First-principles data

According to r2SCAN meta-GGA, Ga7P4As3 (R3m) has an energy of formation of -0.49 eV/atom. According to r2SCAN meta-GGA, NbTaCN (P31m, no. 157) has an energy of formation of -0.84 eV/atom. At the TM level, Fe5CoAl3Si3 (Imm2) (remark: doubtful: it includes the strain energy of another functional's geometry) shows an energy of formation of -0.58 eV/atom. At the r2SCAN meta-GGA level, ordered Hf₀.₇₅Zr₀.₂₅C (I4/mmm, no. 139) shows an energy of formation of -1.12 eV/atom. According to r2SCAN meta-GGA, L12 AuNi₃ has an energy of formation of 0.12 eV/atom. At the vdW-DF-cx level, V₂Se₅ (P2₁/m, no. 11) (remark: doubtful: it includes the strain energy of another functional's geometry) shows an energy of formation of -0.40 eV/atom. According to HSE06 hybrid DFT, Ca₂RhNi₂ (Immm, no. 71) (remark: doubtful: it includes the strain energy of another functional's geometry) has an energy of formation of -0.21 eV/atom. At the r2SCAN meta-GGA level, Cs₂PbSe₂O₈ (R3̄m, no. 166) shows an energy of formation of -1.32 eV/atom. According to DFT (PBEsol), AgCuAl₂Te₄ (I4̄2m, no. 121) has an energy of formation of -0.28 eV/atom. At the PET-MAD-S 1.6 (machine-learned potential) level, C40 vanadium disilicide shows an energy of formation of -0.46 eV/atom. In experiments on VSi2 (P6222), the formation enthalpy is -125.6 kJ/mol (hexagonal). According to DFT (PBEsol), ScAuSn (P6₃mc, no. 186) has an energy of formation of -0.76 eV/atom. According to DFT (PBEsol), CaAg₂SiS₄ (I222, no. 23) has an energy of formation of -0.84 eV/atom. According to SevenNet-0 (machine-learned potential), Mg₃Lu (Fm3̄m, no. 225) has an energy of formation of -0.03 eV/atom. At the PET-OMat-S (machine-learned potential) level, CoAl₇ (Fm3̄m, no. 225) shows an energy of formation of -0.06 eV/atom. According to r2SCAN meta-GGA, Cd3Sc3As3Se2S (Cm) has an energy of formation of -0.98 eV/atom. According to MACE-MPA-0 (machine-learned potential), HfRhCuSi₂ (I4̄m2, no. 119) has an energy of formation of -0.68 eV/atom. According to RPA@r²SCAN, ZnIr₂Sn₂ (P3̄m1, no. 164) has an energy of formation of -0.27 eV/atom. At the r²SCAN+rVV10 level, scandium monosulfide (P6₃/mmc, no. 194) (remark: doubtful: it includes the strain energy of another functional's geometry) shows an energy of formation of -2.15 eV/atom. Measurements on ScS (Fm-3m) find a formation enthalpy of -413 kJ/mol (powder, 298 K, mass-loss Knudsen effusion). At the DFT-LDA level, HfTiAsP (P6₃mc, no. 186) (remark: doubtful: it includes the strain energy of another functional's geometry) shows an energy of formation of -1.24 eV/atom. According to DFT (PBEsol), NaCaCdSb (F4̄3m, no. 216) has an energy of formation of -0.50 eV/atom. According to DFT (PBEsol), ordered K₀.₇₅Rb₀.₂₅F (Cmmm, no. 65) has an energy of formation of -2.70 eV/atom. At the HSE06 hybrid DFT level, Mg3HgO4 (Pmm2) (remark: doubtful: it includes the strain energy of another functional's geometry) shows an energy of formation of -2.01 eV/atom. At the r²SCAN+D3(BJ) level, Bi₄Se₄I₃Br (Cm, no. 8) shows an energy of formation of -0.63 eV/atom. At the r2SCAN meta-GGA level, Ba2Ca2InGa3Al4 (I4mm) shows an energy of formation of -0.43 eV/atom. According to r2SCAN meta-GGA, Co₃MoN₄ (Pmn2₁, no. 31) has an energy of formation of 0.01 eV/atom. At the HSE06 hybrid DFT level, AgAlIn₂ (Amm2, no. 38) (remark: doubtful: it includes the strain energy of another functional's geometry) shows an energy of formation of 0.06 eV/atom. At the AM05 level, Hf3ZrMo6Cr2 (R3m) (remark: doubtful: it includes the strain energy of another functional's geometry) shows an energy of formation of -0.11 eV/atom. At the DFT (PBEsol) level, CaLi₂As₂ (P3̄m1, no. 164) shows an energy of formation of -0.57 eV/atom. According to LAK, Na₂CdCl₄ (Cmmm, no. 65) has an energy of formation of -1.89 eV/atom. At the MACE-MPA-0 (machine-learned potential) level, MgBi₂S₆ (C2/m, no. 12) shows an energy of formation of -0.36 eV/atom. At the BLYP level, Cd₆Te₅Se (Cm, no. 8) (remark: doubtful: it includes the strain energy of another functional's geometry) shows an energy of formation of -0.53 eV/atom. At the r2SCAN meta-GGA level, La3AlC (Pm-3m) shows an energy of formation of -0.31 eV/atom.